Q: What does HSE12s give for ErTeF (P4/nmm)?
A: The maximum spin magnetic moment on a single atom is 2.543 Bohr magnetons.

Task: estimate the TM result for LiSrCuClF5 (P1, no. 1).
Answer: maximum spin magnetic moment on a single atom 1.065 Bohr magnetons

Task: estimate the HISS result for EuSnSeTe (R-3m, no. 166).
Answer: maximum spin magnetic moment on a single atom 6.946 Bohr magnetons

Q: What does DFT-HSE06 give for CsNaMoCl6 (P312) (+2.4% biaxial strain in the (0001) plane)?
A: The maximum spin magnetic moment on a single atom is 1.712 Bohr magnetons.

Q: What does r2SCAN+SOC give for O (P42/mnm, no. 136) (at 1.5 gigapascals)?
A: The maximum spin magnetic moment on a single atom is 0.830 Bohr magnetons and the largest orbital moment magnitude on any atom is 0.001 Bohr magnetons.

Task: estimate the DFT-PBEsol result for VGaF3 (Pm-3m) (remark: doubtful: the result may have an error that comes from the set-up or the analysis).
Answer: maximum spin magnetic moment on a single atom 2.238 Bohr magnetons

Q: What does r2SCANh give for Fr2MoAgBr6 (Fm-3m, no. 225)?
A: The maximum spin magnetic moment on a single atom is 2.447 Bohr magnetons.

Task: estimate the EV93 result for Ca2LaFeO6 (Fm-3m, no. 225) (remark: not the ground state).
Answer: maximum spin magnetic moment on a single atom 2.494 Bohr magnetons

Task: estimate the DFT-r2SCAN result for CaInCrF6 (P312, no. 149) (in the unit cell of CaInVF6).
Answer: maximum spin magnetic moment on a single atom 2.562 Bohr magnetons

Task: estimate the rev-vdW-DF2+U result for M'-type GdTaO4 ((001) in-plane biaxial strain of -1%).
Answer: maximum spin magnetic moment on a single atom 6.842 Bohr magnetons

Task: estimate the r2SCAN+rVV10 result for MnNiPdO6 (P312, no. 149).
Answer: maximum spin magnetic moment on a single atom 2.658 Bohr magnetons

Task: estimate the DFT-PBEsol result for EuC2 (I4/mmm, no. 139) ((001) in-plane biaxial strain of +3%).
Answer: maximum spin magnetic moment on a single atom 6.532 Bohr magnetons, energy relative to the unstrained structure 13.27 meV/atom and average in-plane normal stress (+ tensile, − compressive) 4.215 GPa

Q: What does DFT-PBEsol give for TaV2MoO6 (R3, no. 146) (at 2.5 gigapascals) (remark: doubtful: it relaxed to a cell whose proportions differ from the given one's by over 8%)?
A: The maximum spin magnetic moment on a single atom is 1.514 Bohr magnetons.

Task: estimate the HSEsol result for Fe2Sb2O7 (C2/m, no. 12) (remark: not the ground state).
Answer: maximum spin magnetic moment on a single atom 3.704 Bohr magnetons

Q: What does DFT-HSE06 give for ZnVF6 (P312, no. 149) (in the unit cell of ZnNbF6)?
A: The maximum spin magnetic moment on a single atom is 0.966 Bohr magnetons.

Q: What does DFT-PBEsol give for CoSnCl5F (P1, no. 1)?
A: The maximum spin magnetic moment on a single atom is 2.436 Bohr magnetons.

Task: estimate the HISS result for PtNO2F6 (Cmmm, no. 65) (at 2 gigapascals).
Answer: maximum spin magnetic moment on a single atom 0.552 Bohr magnetons

Task: estimate the PBEsol+U result for Rb2MnCl4Br2 (I4/mmm) (on the lattice of K2MnCl4Br2).
Answer: maximum spin magnetic moment on a single atom 3.509 Bohr magnetons

Task: estimate the DFT-r2SCAN result for Sc3TiIn4 (I4/mmm, no. 139) (in the unit cell of LuSc3In4) (remark: doubtful: two programs disagree under PBEsol).
Answer: maximum spin magnetic moment on a single atom 1.412 Bohr magnetons

Task: estimate the DFT (LDA) result for MnZn3Te4 (P-42m, no. 111) ((110) in-plane biaxial strain of +1.6%).
Answer: maximum spin magnetic moment on a single atom 4.674 Bohr magnetons

Experimentally, unstrained Ba2LaRuO6 (P-1) has an ordered moment of 1.96 μB (powder, for Ru, neutron diffraction).
Q: What does mTASK give for Ba2LaRuO6 (R-3) (+2% uniaxial strain along [11-20], other dimensions held) (remark: not the ground state)?
A: The maximum spin magnetic moment on a single atom is 2.251 Bohr magnetons.

In the lab, unstrained MnTe (NiAs type, P63/mmc) shows an ordered moment of 5 μB (for Mn).
Task: estimate the TM result for MnTe (F-43m) (on the lattice of MgTe).
Answer: maximum spin magnetic moment on a single atom 4.414 Bohr magnetons

Q: What does DFT (LDA) give for CrAlSe3 (Cmc21, no. 36)?
A: The maximum spin magnetic moment on a single atom is 2.772 Bohr magnetons.

Task: estimate the DFT-PBEsol result for CoNbVO6 (P1, no. 1).
Answer: maximum spin magnetic moment on a single atom 2.456 Bohr magnetons